NiFeInO$_4$ (R3m, rhombohedral) / r2SCAN+U / site magnetic moment (max.) 3.76 Bohr magnetons / saturation magnetisation μ_0M_s 0.00 T / ferromagnetic stabilization energy relative to the lowest competing magnetic order -133.1 meV per magnetic atom; vs observed: NiFeInO4 (spinel, Fd-3m): saturation moment per atom 0.357 μB
MnTe (F$\bar{4}$3m, cubic) / r²SCAN / site magnetic moment (max.) 4.36 Bohr magnetons / saturation magnetisation μ_0M_s 0.00 T / ferromagnetic stabilization energy relative to the lowest competing magnetic order -100 meV per magnetic atom; vs observed: MnTe (NiAs type, P63/mmc): ordered moment 5 μB (for Mn)
Ca3Hf2Ge (Pm) / r²SCAN (remark: the magnetic order is undecided) / site magnetic moment (max.) 0.41 Bohr magnetons / saturation magnetisation μ_0M_s 0.02 T / magnitude of the spin polarisation P at the Fermi energy 10 %
Co$_2$B$_2$O$_3$Se$_3$ (P1, triclinic) / r2SCAN+rVV10 (remark: the magnetic order is undecided) / site magnetic moment (max.) 0.45 Bohr magnetons / saturation magnetisation μ_0M_s 0.02 T / magnitude of the spin polarisation P at the Fermi energy 8 % / ferromagnetic stabilization energy relative to the lowest competing magnetic order -3 meV per magnetic atom
MnGa$_3$As$_4$ (I$\bar{4}$2m, tetragonal) / r²SCAN / site magnetic moment (max.) 3.88 Bohr magnetons / saturation magnetisation μ_0M_s 0.25 T / magnitude of the spin polarisation P at the Fermi energy 100 % / ferromagnetic stabilization energy relative to the lowest competing magnetic order 33 meV per magnetic atom
Mn3MoN4 (C2/m) / r²SCAN / site magnetic moment (max.) 3.95 Bohr magnetons / saturation magnetisation μ_0M_s 0.00 T / magnitude of the spin polarisation P at the Fermi energy 0.00 % / ferromagnetic stabilization energy relative to the lowest competing magnetic order -139 meV per magnetic atom
Fe2AgGe (Pmn21) / r²SCAN / site magnetic moment (max.) 2.87 Bohr magnetons / saturation magnetisation μ_0M_s 1.12 T / magnitude of the spin polarisation P at the Fermi energy 46 % / ferromagnetic stabilization energy relative to the lowest competing magnetic order 15 meV per magnetic atom
MnRuAs (Pnma, orthorhombic) / r²SCAN / site magnetic moment (max.) 3.96 Bohr magnetons / saturation magnetisation μ_0M_s 0.00 T / magnitude of the spin polarisation P at the Fermi energy 0.00 % / ferromagnetic stabilization energy relative to the lowest competing magnetic order -18.8 meV per magnetic atom; vs observed: MnRuAs (P-62m): net moment 1.32 μB/atom (from the saturation magnetisation)
Fe3GaO6 (Pna21) / r²SCAN / site magnetic moment (max.) 3.81 Bohr magnetons / saturation magnetisation μ_0M_s 0.56 T / ferromagnetic stabilization energy relative to the lowest competing magnetic order -260 meV per magnetic atom
Mn$_3$AlAs$_3$ (I$\bar{4}$m2, tetragonal) / r2SCAN+rVV10 (remark: the magnetic order is undecided) / site magnetic moment (max.) 4.16 Bohr magnetons / saturation magnetisation μ_0M_s 0.11 T / magnitude of the spin polarisation P at the Fermi energy 41 % / ferromagnetic stabilization energy relative to the lowest competing magnetic order -107 meV per magnetic atom
Mn$_3$Zn$_2$Ge$_5$ (Cmcm, orthorhombic) / r²SCAN / site magnetic moment (max.) 3.63 Bohr magnetons / ferromagnetic stabilization energy relative to the lowest competing magnetic order -82 meV per magnetic atom
Cu$_3$Fe$_3$Sc$_5$CrO$_{15}$ (P31m, trigonal) / r2SCAN+U / site magnetic moment (max.) 3.78 Bohr magnetons / saturation magnetisation μ_0M_s 0.00 T / ferromagnetic stabilization energy relative to the lowest competing magnetic order -186 meV per magnetic atom
FeGaB (Pnma, orthorhombic) / r²SCAN / site magnetic moment (max.) 1.27 Bohr magnetons / saturation magnetisation μ_0M_s 0.00 T / magnitude of the spin polarisation P at the Fermi energy 0.00 % / ferromagnetic stabilization energy relative to the lowest competing magnetic order -43 meV per magnetic atom
NaTl$_3$Lu$_2$Mn$_2$Sc$_2$S$_{10}$ (P3m1, trigonal) / r²SCAN / site magnetic moment (max.) 4.13 Bohr magnetons / saturation magnetisation μ_0M_s 0.00 T / ferromagnetic stabilization energy relative to the lowest competing magnetic order -167 meV per magnetic atom
LuZrMnB$_6$ (Pmma, orthorhombic) / r²SCAN / site magnetic moment (max.) 0.21 Bohr magnetons / saturation magnetisation μ_0M_s 0.00 T / magnitude of the spin polarisation P at the Fermi energy 0.00 % / ferromagnetic stabilization energy relative to the lowest competing magnetic order -67 meV per magnetic atom
YNbF6 (P63/mmc) / r²SCAN (remark: the magnetic order is undecided) / site magnetic moment (max.) 0.46 Bohr magnetons / saturation magnetisation μ_0M_s 0.07 T / ferromagnetic stabilization energy relative to the lowest competing magnetic order -1 meV per magnetic atom